Calculations on CsAlS$_{2}$ (space group C2/c, no. 15) with PBE yield an atomic volume of 33 A^3/atom.

Calculations on CsHgInF$_{6}$ (space group Pmmm, no. 47) with r2SCAN yield an atomic volume of 21 A^3/atom.

Calculations on Ag$_{2}$BaTiSe$_{4}$ (space group I222, no. 23) with PBE yield an atomic volume of 28 A^3/atom.

Calculations on Zr$_{2}$TiAl$_{3}$Si$_{4}$ (space group Cmmm, no. 65) with PBE yield an atomic volume of 16 A^3/atom.

Calculations on YAB (YAl3(BO3)4) (space group R32) with PBE yield an atomic volume of 9 A^3/atom. Experiment gives it a volume of 9.03 Å³/atom (diffraction).

With r2SCAN, we obtain for Na5OsO6 (space group C2/m) an atomic volume of 12 A^3/atom.

Calculations on CsWCl5 (space group P4/m) with r²SCAN+U yield an atomic volume of 33 A^3/atom.

With r²SCAN+rVV10, we obtain for BaCo$_{2}$Se$_{4}$ (space group I4/m, no. 87) an atomic volume of 24 A^3/atom.

With r²SCAN+rVV10, we obtain for LiBaAs (space group P-6m2, no. 187) an atomic volume of 27 A^3/atom.

Calculations on lead(II) oxide (space group Pmn2$_{1}$, no. 31) with optB86b-vdW yield an atomic volume of 19 A^3/atom. In experiments on PbO (P4/nmm), the volume is 19.64 Å³/atom (diffraction).

With r2SCAN, we obtain for MnSnF$_{6}$ (space group Fm-3m, no. 225) an atomic volume of 17 A^3/atom. Measurements on MnSnF6 (R-3) find a volume of 14.93 Å³/atom (diffraction).

Calculations on nickel(III) oxide (space group C2/m, no. 12) with r2SCAN yield an atomic volume of 9 A^3/atom.